Computed values

Formula & Space group & Method & Volume [Å³ per atom] & experiment \\
\hline
V3SbRh12 & Im-3m & GGA-PBEsol & 13.8 & - \\
Au2Sb & P63/mmc & PET-OMAD-S (machine-learned potential) & 21.2 & - \\
SrPb3Sb2O & Imm2 & GGA-PBEsol & 27.8 & - \\
Ag3Sb & P63/mmc & GGA-PBEsol & 18.6 & Ag3Sb (Pmm2): volume 18.69 Å³/atom (diffraction) \\
ordered Hf0.5Ti0.5NiSi & Cm & GGA-PBEsol & 14.8 & - \\
Ba4SnF10 & I4/m & SevenNet-l3i5 (machine-learned potential) & 19.9 & - \\
ordered ZrS0.2Se1.8 & Cm & r2SCAN+D3(BJ) & 25.3 & - \\
bismuthinite (Bi2S3) & Pnma & rev-vdW-DF2 & 25.0 & volume 25.11 Å³/atom (diffraction) \\
CaLa2Zn & Immm & r²SCAN & 31.5 & - \\
MgPbTeSe & P-1 & GGA-PBEsol & 26.9 & - \\
Lu2SbPO8 & P-42m & r2SCAN+rVV10 & 11.2 & - \\
Ta2NbGe2 & P4/mbm & vdW-DF2 & 18.0 & - \\
ordered Sn0.5Ge0.25Si0.25 & C2/m & PET-OMat-S (machine-learned potential) & 29.0 & - \\
Ca2ScSbO6 & Fm-3m & HSE & 12.7 & - \\
LaRhGa4SiGe & P4mm & HISS & 18.4 & - \\
Ba3LaY3O9 & R3 & SevenNet-l3i5 (machine-learned potential) & 18.3 & - \\
K2TlCl3 & Immm & MS0 & 32.2 & - \\
tetragonal TlS & I4/mcm & LDA & 24.0 & volume 25.76 Å³/atom (diffraction) \\
Cs2InCl5 & I4mm & GGA-PBEsol & 35.1 & - \\
Al4NPAs2 & I-42m & GGA-PBEsol & 18.4 & - \\
NaH3ZnO3 & P42bc & GGA-PBEsol & 9.4 & - \\
BaNi2Si & R-3m & MACE-MPA-0 (machine-learned potential) & 20.3 & - \\
YMn2B2 & I4/mmm & GGA-PBEsol & 11.5 & - \\
Ru3Al2Ge & P2/m & PET-MAD-S 1.6 (machine-learned potential) & 13.3 & - \\